Simulation summary

DFT (LDA) predicts that Ti2CN [R-3m, No. 166] (strained +6.75% in shear between [0001] and [11-20]) has a theoretical band gap of 0.00 eV.
DFT-PBE predicts that Sc4Ir2InAl [Pmmm, No. 47] has a theoretical band gap of 0.00 eV.
PBE+D3(BJ) gives WReS4 [P-3m1, No. 164] (at 6 gigapascals) a theoretical band gap of 0.00 eV.
HSE06@PBE gives Cs3ZnCl5 [I4/mcm] (+1.5% uniaxial strain along [100], other dimensions held) a theoretical band gap of 5.83 eV.
DFT-HSE06 gives Al2GeSiO7 [Cm, No. 8] a theoretical band gap of 5.36 eV.
DFT-PBEsol gives ZrAgZnC2 [I-4m2, No. 119] (at 6 gigapascals) a theoretical band gap of 0.00 eV.
In the lab, unstrained Ba2ZrTiO6 (alloy, Pm-3m) shows a band gap of 3.3 eV (diffuse reflectance). DFT (LDA) gives Ba2ZrTiO6 [P4/mmm] (+4.5% uniaxial strain along [001]) a theoretical band gap of 1.86 eV.
Experimentally, SrO (Fm-3m) at ambient pressure has a band gap of 5.7 eV. SCAN predicts that rock-salt SrO (at 5 gigapascals) has a theoretical band gap of 3.70 eV.
GW (G0W0 from PBEsol) gives Na2HgO2 [I4/mmm] (+1.2% shear strain between [100] and [001]) a theoretical band gap of 3.46 eV.
In the lab, Ba2In2O5 (Ima2) shows an optical gap of 2.94 eV (at an unstated temperature, by diffuse reflectance spectroscopy, on a polycrystal). HSE06@PBE gives brownmillerite Ba2In2O5 ([100] axis strained by -2.25%, remaining dimensions unchanged) a theoretical band gap of 2.37 eV.
When SrHfO3 (cubic perovskite, Pm-3m) at ambient pressure is measured, the band gap is 6.1 eV. GW (G0W0 from PBE) predicts that cubic SrHfO3 (at 2 gigapascals) has a theoretical band gap of 5.52 eV.
DFT-PBEsol gives Na2GeO3 [Cmc21] (+1.5% biaxial strain in the (001) plane) a theoretical band gap of 3.00 eV.